Computed values

HSE06@PBE gives AlAs (under uniaxial strain of -3% in the [111] direction, other dimensions fixed) a calculated minimum direct energy gap of 2.811 eV. In the lab, unstrained AlAs (zincblende, F-43m) shows a smallest direct gap of 3.14 eV (300 K, transmission). LDA gives hR3-CaSi2 an E_form of -0.45 eV/atom. In experiments on CaSi2 (C12, R-3m), the formation enthalpy is -151 kJ/mol (298 K). revPBE predicts that MgHgS2 [P-4m2, no. 115] (-2% [001] uniaxial strain) has a calculated minimum direct energy gap of 1.305 eV. PBE gives Ta3Nb [Fm-3m, no. 225] a V/N of 18.2 Å³ per atom. PBEsol predicts that rhombohedral KO3Nb has a V/N of 12.8 Å³ per atom. When KO3Nb (P4mm) is measured, the volume is 12.98 Å³/atom (diffraction). MACE-MPA-0 (machine-learned potential) predicts that CaAl6 [Pm-3m] has a lowest zone-centre optic mode frequency (negative when imaginary) of -100.6 1/cm. r2SCAN+D3(BJ)-ATM gives Hf2Ge [I4/mcm, no. 140] (P = 9 GPa) a (ρλ)_c of 11.09 10⁻¹⁶ Ω m². LDA predicts that MgAgBi [F-43m, no. 216] has a lowest zone-centre optic mode frequency (negative when imaginary) of 124.0 1/cm. PBEsol gives TaNbP2 [Pc, no. 7] an average distance from Nb to its 6 nearest neighbors of 2.520 angstrom and an average distance from Ta to its 6 nearest neighbors of 2.519 angstrom. r2SCAN gives half-Heusler ScPdSb [F-43m] a V/N of 21.3 Å³ per atom. PBEsol predicts that HfZr3Ni4Sn4 [P-43m, no. 215] has a density of 8.664 g/cm3, a mean nearest-neighbour distance of 2.621 angstrom, a cell parameter a of 6.061 angstrom, an average distance from Hf to its 4 nearest neighbors of 2.614 angstrom and an average distance from Zr to its 4 nearest neighbors of 2.628 angstrom. mBJ predicts that ScAlN2 [P4/mmm, no. 123] (+3.6% [110] uniaxial strain) has a m_e* of 0.39 m₀.